DFT results

* gamma′-trinickel aluminide (space group Pm-3m): GGA-PBEsol magnetization M 0.2 μ_B/atom [measured: saturation moment per atom 0.0575 μB (L12)]
* β-sodium ferrite: r²SCAN formation enthalpy -1.8 eV/atom [measured: formation enthalpy -698.3 kJ/mol, or -1.809 eV/atom (orthorhombic, 298 K)]
* Al$_{3}$Pd$_{2}$Sm (space group P6/mmm): HSE θ$_{Debye}$ 388 K
* Pt$_{2}$Er Laves phase: OFR2 atomic volume 18 Å^3/atom [measured: volume 18.11 Å³/atom (diffraction)]
* grossite (calcium dialuminate): r²SCAN formation enthalpy -3.3 eV/atom [measured: formation enthalpy -3999 kJ/mol (grossite, 298 K)]
* Tl2Te (space group C2/c): r²SCAN calculated smallest direct band-gap energy E$_{g}$,dir 0.92 eV
* delta-aluminum oxyhydroxide (space group Pmn2$_{1}$): PBE+D3 calculated smallest direct band-gap energy E$_{g}$,dir 5.92 eV
* hcp technetium: rVV10 polycrystalline shear modulus G 130 GPa, isotropic Young's modulus 340 GPa, isotropic Poisson ratio ν 0.303, C11 466 GPa, C12 222 GPa, C13 171 GPa [measured: shear modulus 123 GPa (hcp, polycrystal, 298 K), Young's modulus 328 GPa (hcp, polycrystal, 78 K), Poisson's ratio 0.31 (hcp)]
* rock-salt vanadium monoxide: vdW-DF3-opt2 atomic volume 9 Å^3/atom [measured: volume 8.74 Å³/atom (diffraction)]
* Cs3Cu2I5 (space group Pnma): revPBE (remark: it relaxed far from the starting structure) atomic volume 52 Å^3/atom [measured: volume 42.57 Å³/atom (diffraction)]
* cubic lithium iodide: PBE0 (remark: of the electrons alone, at long wavelengths) refractive index 1.96, birefringence 0.000 [measured: refractive index 1.96 (298 K, Eu-activated)]
* stibiocolumbite (NbSbO$_{4}$): r²SCAN+D3 atomic volume 13 Å^3/atom [measured: volume 13.47 Å³/atom (diffraction)]